First-principles data

r2SCAN gives FeCu2P2 (C2/m, no. 12) a maximum local moment m_max of 2.85 Bohr magnetons, a saturation magnetisation μ_0M_s of 0.00 T, a magnitude of the spin polarization at the Fermi level of 0.0 % and a lowest energy among non-FM spin configurations, referenced to FM of -94 meV per magnetic atom. r2SCAN predicts that La3Th (Pmmm, no. 47) has an average volume per atom of 35.3 Å³ per atom. r2SCAN predicts that MgAlSi (Pnma, no. 62) has an average volume per atom of 17.5 Å³ per atom. r2SCAN+rVV10 predicts that Ba3SbF4 (P4/mmm, no. 123) has a smallest principal plasma frequency of 0.03 eV, a free-carrier plasma frequency along the direction where it is highest of 3.59 eV, a root-mean-square Fermi speed ⟨v_F²⟩^(1/2) of 7.82 10⁵ m/s, a resistivity–MFP product of 44.6 10⁻¹⁶ Ω m², a ρλ along the best axis of 29.7 10⁻¹⁶ Ω m² and a transport spin polarization (negative if minority spins dominate) of 0.0 %. HSE06 predicts that half-Heusler ErAuSn (F-43m) (remark: 4f levels left out) has a calculated band-gap energy of 0.19 eV. r2SCAN predicts that betaII-Li3VO4 (remark: without LO-TO splitting) has a highest optical phonon frequency at Γ of 853 cm^-1. In experiments on it, the highest zone-centre phonon is 884 cm⁻¹ (powder, infrared absorption). r2SCAN gives CsInO2 (P6_3/mmc, no. 194) an enthalpy of formation of -1.64 eV atom⁻¹. r2SCAN, of the electrons alone, at long wavelengths gives LaCuGeTe3 (Cmcm, no. 63) a birefringence magnitude of 0.239 and a refr. index of 3.992. r2SCAN+rVV10 gives AgHg2SbF6 (R-3, no. 148) a minimum ħω_p over polarizations of 0.16 eV, a total solar absorptance of a smooth, flat surface of 50 %, a Q_LSP (−ε′/ε″) at 633 nm of 1.29 and a reflectivity at 633 nm of 51 %. G0W0 with spin-orbit coupling predicts that SrPbO2 (P2_1/m, no. 11) has a calculated band-gap energy of 3.55 eV. PBEsol gives LuTaW4 (F-43m) a logarithmic average phonon frequency ω_log of 16.5 meV and a λ × mean-squared phonon energy of 65 meV². r2SCAN predicts that ordered Hf0.5Zr0.5O2 (P-4m2, no. 115) has an electronic contribution to the dielectric constant of 4.90, a lowest optical phonon frequency of 78 cm^-1 and a frequency of the highest optical mode at the Γ point (LO–TO splitting included) of 735 cm^-1. r2SCAN gives CsAgCl2 (P4/nmm, no. 129) (remark: or more) a largest principal effective mass of holes of 50 mₑ. r2SCAN predicts that ordered Cs0.5Rb0.25K0.25Br (R-3m, no. 166) has an average volume per atom of 43.6 Å³ per atom. r2SCAN gives Li5H4F (R3m, no. 160) a d_h of 5.1 pC/N, a lowest principal piezoelectric d coefficient (E ∥ polar axis) of -11.6 pC/N, a max. piezoelectric shear coefficient d_shear of 33.5 pC/N and a maximum thickness-shear mode (TSM) coupling k² of 26.6 %. optB86b-vdW gives demicheleite-(Cl) (BiSCl) a total magnetic moment per atom of 0.00 μB per atom. r2SCAN gives CsBiSbF7 (P1, no. 1) an enthalpy of formation of -2.66 eV atom⁻¹. r2SCAN gives Th2Sb2AsS (Pmma, no. 51) an unscreened plasma frequency ω_p from the r²SCAN functional of 4.67 eV, a ρ(300 K) for 8 nm × 8 nm wire from r2SCAN of 14.2 uOhm cm, a phonon-limited resistivity at 77 K from the Ziman formula (r2SCAN) of 2.59 uOhm cm, a phonon-limited temperature coefficient of resistivity α (r2SCAN, 300 K) of 0.35 % per K, an electron transport lifetime τ_tr at 300 K (Drude model, r2SCAN) of 15.2 fs and an electrical resistivity anisotropy ratio (max/min) of 26.86. r2SCAN gives ReAl4 (Im-3m, no. 229) a density of 5.03 g/cm^3, an E_coh per atom of 4.50 eV atom⁻¹ and a N(E_F) of 0.429 per eV per atom. As measured, ReAl4 (phase not stated) has a density of 6.485 g/cm³ (X-ray). r2SCAN+D4 predicts that CuAl2Se3Br2 (P-3m1, no. 164) has a density of 4.14 g/cm^3, an energy relative to competing phases of 34 meV per atom and a N(E_F) of 0.25 per eV per atom. HSE06 predicts that LiMg2AlTe4 (I-4, no. 82) has a calculated band-gap energy of 3.06 eV. optB86b-vdW predicts that BiAlTe (R-3m, no. 166) has an enthalpy of formation of -0.19 eV atom⁻¹. r2SCAN+rVV10 gives K2AgAs (Cmcm, no. 63) a calculated Kane parameter E_p for the transition across the lowest direct bandgap of 0.31 eV and a calculated blueshift of the optical absorption onset from the electronic band gap of 0.36 eV. r2SCAN gives Na2ZnSnO4 (P2/m, no. 10) an enthalpy of formation of -1.82 eV atom⁻¹.